Simulation summary

monoclinic sodium tantalum oxide (Na₃TaO₄) in C2/c
functional: HSE06
calculated band gap: 6.39 eV

orthorhombic cesium tungsten oxide (Cs₂WO₄) in Pnma
functional: HSE06
calculated band gap: 6.56 eV

BeTiO3 in R-3c
functional: HSE06
calculated band gap: 4.04 eV

tetragonal Ba₂FInO₃ in P4/nmm
functional: r2SCAN+rVV10
calculated band gap: 2.86 eV
measured: band gap = 4.28 eV (powder, diffuse reflectance)

MgPd6BSb in F-43m
functional: r2SCAN
calculated band gap: 0.00 eV

rhombohedral N₂PTl in R32
functional: r2SCAN+rVV10
calculated band gap: 1.90 eV

tetragonal CaIO₂Sb in I4mm
functional: HSE06
calculated band gap: 2.60 eV

ZrTe in P-6m2
functional: r2SCAN+D4
calculated band gap: 0.00 eV

monoclinic Cu₂C₆N₅H₄Br in Cc
functional: DD-r2SCANH with spin-orbit coupling
calculated band gap: 3.10 eV

orthorhombic ClInSeSn in Pmn2₁, start: r²SCAN
functional: GW (G₀W₀@r2SCAN)
calculated band gap: 1.48 eV

hexagonal strontium indium gallium phosphide (SrInGaP₂) in P6₃mc
functional: HSE06
calculated band gap: 0.77 eV

AgGaI4 in I-4
functional: G0W0 with spin-orbit coupling
calculated band gap: 3.75 eV